First-principles data

zinc-blende aluminum nitride was studied in PBE (remark: doubtful), where its directionally averaged hole effective mass (harmonic mean) equals 0.661 m_0. Within r2SCAN, a two-dimensional structure of BSb (boron antimonide) (+2.4% equibiaxial in-plane strain) is found to have an IP of 4.8 eV. Within PW91, Mg2GeSiN4 (space group P21) (biaxial ε∥ = +1%, (010) plane) is found to have a calculated minimum direct band gap of 3.509 eV. wurtzite cadmium sulfide (biaxial ε∥ = +1.6%, (0001) plane) was studied in PBE, where its cell volume per atom equals 27 Å3/atom. As measured, unstrained CdS (P63mc) has a volume of 25.12 Å³/atom (diffraction).